Calculated properties

Task: estimate the DFT-r2SCAN result for CrMnO₈Ti₂ [Cm, no. 8].
Answer: calculated density 4.032 g/cm3, nearest-neighbor distance averaged over all atoms 1.821 Å, unit cell dimension a 11.95 Å, b-axis lattice constant 3.770 Å, lattice constant c 6.336 Å and lattice angle β of the conventional cell 107.5 deg

In the lab, RuSc6Te2 (P-62m) shows a = 7.689, c = 3.835 Å (polycrystal, 1.5 K, neutron diffraction).
Task: estimate the DFT-r2SCAN result for RuSc₆Te₂ [P6̄2m, no. 189].
Answer: calculated density 5.205 g/cm3, nearest-neighbor distance averaged over all atoms 2.854 Å, unit cell dimension a 7.743 Å, lattice constant c 3.847 Å and mean separation ⟨d⟩ between tellurium and its 9 closest neighbors 3.057 Å